Simulation summary

- In3GaSe3S (P3m1), -1.2% biaxial strain in the (0001) plane: PBE+D3(BJ) lowest zone-centre optic mode frequency (negative when imaginary) 18.87 1/cm
- HgZnTe2 (P3m1), +1.5% axial strain along [0001] at fixed cross-section: DFT-LDA ΔE vs. the undeformed cell 1.607 meV per atom, σ (uniaxial, tension positive) 1.367 GPa
- ZrTiC2 (Pmmn): GGA-PBEsol enthalpy of formation -0.74 eV atom⁻¹
- GaAl6PAs6 (Imm2): GFN1-xTB (tight binding) average volume per atom 21.9 Å^3/atom
- PbCrO2 (P4/mmm): PBEsol+U (remark: doubtful) directionally averaged hole effective mass (harmonic mean) 2.703 m_e
- Sn3S2Se4 (P3m1): HSE computed VBM–CBM gap 1.33 eV
- Nb2W3 (Fmmm): LAK (remark: doubtful: it includes the strain energy of another functional's geometry) enthalpy of formation 0.02 eV atom⁻¹
- YTaSe4 (P-4m2): GGA-PBEsol enthalpy of formation -0.88 eV atom⁻¹
- GdYSi4 (I-4m2): MACE-MPA-0 (machine-learned potential) (remark: without LO-TO splitting) top zone-centre optical mode 414 1/cm
- CoAl5 (P4/mmm): GGA-PBEsol average volume per atom 14.6 Å^3/atom
- AlB3N4 (P-4m2), +1.5% biaxial strain in the (110) plane: PET-OMat-S (machine-learned potential) ΔE vs. the undeformed cell 6.001 meV per atom, average in-plane stress (tensile positive) 9.026 GPa
- PdCd (P-6m2), keeping the AgCd lattice: PBEsol+SOC DOS within ~0.2 eV of EF 0.497 states/eV per atom, ⟨vF⟩ 6.814 10⁵ m/s
- ZrTi2PdSi4 (Pm): PET-OMat-S (machine-learned potential) bulk modulus K 122 GPa
- RbCuMnF6 (P-1): PBE+U maximum atom-resolved spin moment 3.840 μ_B
- MnIrAl2 (P4/mmm): GGA-PBE DOS within ~0.2 eV of EF 0.497 states/eV per atom, ⟨vF⟩ 4.159 10⁵ m/s, spin polarisation near the Fermi level -70.51 %, maximum atom-resolved spin moment 1.875 μ_B
- rock-salt TiO: rSCAN average volume per atom 9.7 Å^3/atom [experimental value: volume = 9.11 Å³/atom (diffraction)]
- SnGeSi (P3m1), -2.4% [0001] uniaxial strain: GFN1-xTB (tight binding) average volume per atom 26.0 Å^3/atom
- α-CsSnBr3: r²SCAN directionally averaged hole effective mass (harmonic mean) 0.064 m_e
- Mg2Ni3Ga (R-3m), +4.5% [1-100] uniaxial strain: GGA-PBEsol average volume per atom 13.8 Å^3/atom
- MnFePBr, nanosheet: LDA (VWN) net magnetic moment μ 0.90 μ_B/atom
- MgGeN2 (R3m), (0001) biaxial strain, ε = +2%: DFT-LDA (remark: doubtful) lowest zone-centre optic mode frequency (negative when imaginary) 171.8 1/cm
- trigonal Te (P3221), -0.8% biaxial strain in the (0001) plane: r²SCAN computed direct gap Eg,dir 0.251 eV [experimental value: unstrained Te (P3121): band gap = 0.33 eV (298 K)]
- SnSSe, nanosheet: HSE06@PBE computed VBM–CBM gap 1.59 eV
- CuPAsI (Pmm2): GGA-PBEsol average volume per atom 20.5 Å^3/atom
- V2S5 (Cmmm): DFT-LDA DOS within ~0.2 eV of EF 0.631 states/eV per atom, spin polarisation near the Fermi level 11.27 %, maximum atom-resolved spin moment 0.427 μ_B
- Ta2O5 (I4/mmm), at 10 GPa: GGA-PBE average volume per atom 17.8 Å^3/atom [experimental value: Ta2O5 (Pmmm) at ambient pressure: volume = 12.73 Å³/atom (diffraction)]
- MoGeSi (I4mm), (001) biaxial strain, ε = +1.5%: PET-OMat-S (machine-learned potential) average volume per atom 14.8 Å^3/atom
- TaNbC2 (Fd-3m): r²SCAN (remark: doubtful: it includes the strain energy of another functional's geometry) enthalpy of formation -0.71 eV atom⁻¹
- CuGaPCl (I212121): GGA-PBEsol longest Cu bond length in the first coordination shell 2.200 Å
- BiSbSe2Te (R3m), (0001) biaxial strain, ε = +2.4%: DFT-LDA computed VBM–CBM gap 0.17 eV [experimental value: unstrained BiSbSe2Te (alloy, R-3m): band gap = 0.16 eV (300 K, onset of infrared transmittance)]
- Mo2C (Fd-3m): SevenNet-0 (machine-learned potential) enthalpy of formation -0.17 eV atom⁻¹ [experimental value: Mo2C (β, hexagonal, P63/mmc): formation enthalpy = -46 kJ/mol (298 K)]
- Mg3CdS4 (P-43m): GGA-PBE computed direct gap Eg,dir 2.635 eV